1. rhombohedral Cs$_{2}$AgI in R$\bar{3}$m: HSE06 volume 60.0 Å³ per atom
2. CrVO4-type TiPO4 in Cmcm: HSE06 volume 11.3 Å³ per atom; vs experiment: volume = 11.09 Å³/atom (diffraction)